HSE06 run on Bi2O2S in I4/mmm finished: theoretical E_g (direct) = 2.36 eV
HSE06 run on ZnDyCsSe3 in Cmcm (remark: 4f levels left out) finished: theoretical E_g (direct) = 3.09 eV, theoretical band gap with SOC = 2.90 eV
r2SCAN+rVV10 run on ScO4N in I4 finished: theoretical E_g (direct) = 3.79 eV
HSE06 run on ZnMgO2 in I41/amd finished: theoretical E_g (direct) = 4.97 eV [measured: ZnMgO2 (alloy, P63mc): band gap = 4.5 eV (film)]
HSE06 run on SnMn6O8 in Fm-3m finished: theoretical E_g (direct) = 3.11 eV, density = 5.42 g cm⁻³, E_hull (compound itself excluded from the hull) = 51 meV/atom
HSE06 run on LiNa2Si2B6 in P-3m1 finished: theoretical E_g (direct) = 2.05 eV
HSE06 run on Ga2ZnSiAs4 in I-42m finished: theoretical E_g (direct) = 1.68 eV, theoretical band gap with SOC = 1.59 eV
HSE06 run on TaNaTe2 in P31m finished: theoretical E_g (direct) = 0.97 eV, theoretical band gap with SOC = 0.86 eV
HSE06 run on LiHg2InTe4 in I-4 finished: theoretical E_g (direct) = 1.20 eV, theoretical band gap with SOC = 0.90 eV
HSE06 run on NaK2SbO4 in P2/c finished: theoretical E_g (direct) = 4.08 eV
HSE06+D3 run on Cd2OF2 in P-3m1 finished: theoretical E_g (direct) = 2.40 eV, theoretical band gap with SOC = 2.38 eV, density = 7.13 g cm⁻³, E_hull (compound itself excluded from the hull) = 75 meV/atom
HSE06 run on Ba6SrO7 in R-3 finished: theoretical E_g (direct) = 3.50 eV, theoretical band gap with SOC = 3.45 eV
r²SCAN run on ReNa3O5 in P3121 finished: theoretical E_g (direct) = 2.93 eV, theoretical band gap with SOC = 2.87 eV
HSE06 run on MoTaO4 in Pbcn finished: theoretical E_g (direct) = 2.35 eV, density = 8.39 g cm⁻³, E_hull (compound itself excluded from the hull) = -17 meV/atom
HSE06 run on AlCsSi4Te10 in I-4 finished: theoretical E_g (direct) = 2.39 eV, theoretical band gap with SOC = 2.34 eV
HSE06 run on ReCuNaCl6 in P21 finished: theoretical E_g (direct) = 2.50 eV, theoretical band gap with SOC = 2.34 eV
HSE06 run on chalcopyrite MgSiAs2 finished: theoretical E_g (direct) = 1.81 eV [measured: optical gap = 1.83 eV (at an unstated temperature)]
HSE06 run on ReGaCs2N4 in I-4 finished: theoretical E_g (direct) = 3.53 eV
HSE06 run on RaIn2Te4 in Cccm finished: theoretical E_g (direct) = 2.20 eV
HSE06 run on Li4P2Se6 in C2/m finished: theoretical E_g (direct) = 2.77 eV, theoretical band gap with SOC = 2.65 eV
HSE06 run on MgY2B4O10 in P21/c finished: theoretical E_g (direct) = 7.03 eV
HSE06 run on ZnAs2O4 in P21/c finished: theoretical E_g (direct) = 5.00 eV, theoretical band gap with SOC = 4.84 eV
HSE06 run on alpha-Y2Si2O7 in P-1 finished: theoretical E_g (direct) = 6.73 eV
HSE06 run on In3Al3SiS8 in P222 finished: theoretical E_g (direct) = 1.20 eV